At the r2SCAN level, Co5Al6 (Immm) shows a G of 112 GPa and a tensile modulus of 269 GPa.
At the r2SCAN level, the cubic InSc₃(111) surface shows an E_surf of 1.18 J m⁻².
At the OFR2 level, SnCrRh₂ (I4/mmm) shows an average volume per atom of 14.8 Å^3/atom.
At the r²SCAN+rVV10 level, MnMg₄Te₅ (I-4) shows a ΔEf of -0.93 eV atom⁻¹.
According to LDA, TiPrGe (P4/nmm) has an average volume per atom of 21.2 Å^3/atom. When it is measured, the volume is 22.24 Å³/atom (diffraction).
According to r2SCAN, Ca2Pt2Ge (Fdd2) has a density ρ of 8.45 g/cc, a formation energy ΔEcp relative to the most competing phases of 10 meV/atom, a cohesion energy of 4.90 eV atom⁻¹ and a D(EF) of 0.35 per eV per atom.
At the r2SCAN level, Ruddlesden-Popper strontium orthotitanate (I4/mmm) shows a r2SCAN high-frequency relative permittivity of 4.55. In the lab, it shows an electronic permittivity of 4.5 (powder, infrared reflectivity fit).
According to r2SCAN, the Sn₃Ti₁₀Sb₃(10-12) surface (P-62m) has an E_surf of 1.18 J m⁻².
At the r2SCAN level, Fe₇Hf₂ (C2/m) shows a maximum on-site magnetic moment of 2.71 μB, a saturation magnetization of 1.48 T, a Fermi-level spin polarization magnitude of 14 % and a ferromagnetic stabilization energy relative to the lowest competing magnetic order of 79 meV per magnetic atom.
According to the RPA on the volume (on r²SCAN's orbitals), BeTa₃B₃ (Cmcm) has an equilibrium volume V0 within the random phase approximation (RPA) of 10.74 Å^3/atom.
According to HSE06, rubidium ditungstate (Rb₂W₂O₇) (P2₁/c) has a calculated band gap of 3.93 eV.
According to r2SCAN, YLa₃O₆ (R-3) has a G of 46 GPa and a tensile modulus of 122 GPa.